Computed values

Calculations on Be substituting for Pt in PtCu3 (Pm-3m) (1 in 8) with BEEF-vdW (remark: doubtful: it includes the strain energy of another functional's geometry) yield a substitution energy of 0.54 eV.
With DFT (r2SCAN), we obtain for Ir substituting for In in InGaZnO4 (R3m) (1 in 7) a substitution energy of 3.17 eV.
With DFT (PBEsol), we obtain for vanadium incorporated on the Nb sublattice in Mo5 Nb4 (I4/mmm) (1 in 12) a substitution energy of 0.13 eV.
Calculations on CuAu-type NiPt with DFT (r2SCAN) yield a lattice constant a of 2.709 Å and a lattice constant c of 3.574 Å.
Calculations on the (101) cesium hydrogen sulfide surface (I4/m) (18.0 Å film) with PET-OMAD-S (machine-learned potential) yield a surface energy of 0.13 J/m2.
With DFT (r2SCAN), we obtain for Sc2Pd2Sn (P4/mbm) a volume of 18.9 Å³/atom.
With DFT (r2SCAN), we obtain for ScTa5Nb10C8 (Pm) (close pair) a shortest distance between the two Sc atoms of 3.125 Å.
Calculations on a free-standing 2D crystal of In1 Se3 Sn1 with DFT (r2SCAN) yield an ionization energy of 5.95 eV.
Calculations on the point defect Ti$_{\mathrm{Zr}}$ in Si2 Ta2 Zr1 (P4/mbm) (1 in 6) with hybrid DFT (HSE06) (remark: doubtful: it includes the strain energy of another functional's geometry) yield a substitution energy of -0.04 eV.
With hybrid DFT (HSE06), we obtain for the point defect Cd$_{\mathrm{Al}}$ in Al1 Ga1 N4 Sc2 (P2/m) (1 in 4) (remark: doubtful: it includes the strain energy of another functional's geometry) a substitution energy of 6.23 eV.
Calculations on gallium monosulfide (R-3m) with DFT (LDA) yield a calculated widest gap near the Fermi level of 1.402 eV and a calculated gap between filled and empty levels of 1.402 eV. Experiment gives GaS (3-layer polytype, R-3m) a band gap of 2.55 eV (film, room-temperature photoluminescence).
Calculations on the (10-10) As2 Hf6 V1 surface (P-62m) (6.4 Å film) with hybrid DFT (HSE06) yield a calculated band gap of 0.00 eV.